Computed values

Crystal; Space group; Case; Functional; Computed bandgap [eV]; lab value
B2 RhIn; -; -1.5% equibiaxial strain in (001); PBEsol; 0.00; -
Ba2BiTaO6; C2/m; +1.5% uniaxial strain along [001], other dimensions held; GW (G0W0 from HSE06); 3.78; Ba2BiTaO6 (R-3): band gap 3.2 eV (film, 40 nm, optical absorption)